When ZrAs2 (Pnma) is measured, the volume is 18.87 Å³/atom (diffraction). DFT-PBE predicts that ZrAs2 (zirconium diarsenide) (Pnma) has a V/N of 19.4 A^3/atom.
PET-MAD-S 1.6 (machine-learned potential) gives Al3 As2 Ga1 N6 (P3m1) a V/N of 12.5 A^3/atom.
Measurements on BaPbO3 (C2/m) find a volume of 15.47 Å³/atom (diffraction). SevenNet-l3i5 (machine-learned potential) predicts that cubic barium metaplumbate has a V/N of 16.5 A^3/atom.
DFT-PBEsol predicts that Cu3 In2 Ni3 Sb2 (Pmm2) ((001) in-plane biaxial strain of -2.4%) has a V/N of 15.6 A^3/atom.
Measurements on Te (P3121) find a volume of 33.94 Å³/atom (diffraction). DFT-PBEsol gives trigonal Te (P3121) a V/N of 32.0 A^3/atom.
MACE-MPA-0 (machine-learned potential) predicts that ordered TiSi0.5Ge0.5 (Pmmm) (under uniaxial strain of -0.8% in the [100] direction) has a V/N of 15.4 A^3/atom.
DFT-PBE predicts that Ba2 Hg1 O4 Zn1 (P4/mmm) ((001) in-plane biaxial strain of -1%) has a V/N of 19.0 A^3/atom.
When AlSb (F-43m) is measured, the volume is 28.86 Å³/atom (diffraction). PBE+D3 gives AlSb (F-43m) a V/N of 29.6 A^3/atom.
PET-OMat-S (machine-learned potential) predicts that Hg2 S3 Sn2 Te1 (Pmmm) has a V/N of 25.3 A^3/atom.
DFT-r2SCAN predicts that ScCuSTe (Pmm2) (-3% uniaxial strain along [001]) has a V/N of 21.4 A^3/atom.
As measured, unstrained Ni20B6Sn3 (Fm-3m) has a volume of 10.26 Å³/atom (diffraction). PET-OMat-S (machine-learned potential) predicts that Ni20B6Sn3 (Fm-3m) (-1.5% uniaxial strain along [111]) has a V/N of 10.4 A^3/atom.
MACE-MPA-0 (machine-learned potential) predicts that C4 Ta2 Ti1 V5 (P3m1) ((0001) in-plane biaxial strain of -1.5%) has a V/N of 11.7 A^3/atom.